Simulation summary

* CaLaRu₄P₄ [Cmmm]: r²SCAN average nearest-neighbor distance around La (CN = 16) 3.284 Å
* GaN: HSE06 atomic volume 11 Å^3/atom; vs measured: volume = 11.52 Å³/atom (diffraction)
* Ti2NbRhAl4 [Pmmm]: r²SCAN heat of formation -0.6 eV per atom
* CdIn₄Sb₄Se [R3m]: HSE12+SOC computed smallest direct gap 0.222 eV
* Sc3MgO [Pm-3m]: LDA heat of formation -1.4 eV per atom
* Ba₂V₃O₉ [P2₁], under biaxial strain of +0.5% in the (001) plane: r²SCAN lowest ω_opt(Γ) (< 0 if imaginary) 46.99 cm-1
* PdAuIn₂ [P3̄m1]: PET-OMat-S (machine-learned potential) lowest ω_opt(Γ) (< 0 if imaginary) 77.68 cm-1
* NaRhO₂ [Fd3̄m]: TPSS (remark: doubtful: it includes the strain energy of another functional's geometry) heat of formation -1.2 eV per atom
* SrPtO₃ [Cmcm]: r²SCAN (remark: doubtful) hole effective mass (harmonic mean over directions) 1.929 m₀
* WCoGe [P6₃mc]: PBEsol (remark: doubtful) bulk resistivity at room temperature 96 μΩ·cm
* Mg₂CdSc₆Zn₃ [Cmmm]: r²SCAN ρ 4.221 g/cm³, average nearest-neighbor distance 2.934 Å, lattice parameter a 4.785 Å, lattice constant b 14.35 Å, c 7.184 Å, average nearest-neighbor distance around Mg (CN = 14) 3.254 Å
* Be₃MgS₃Se [P3m1]: r²SCAN computed bandgap 3.6 eV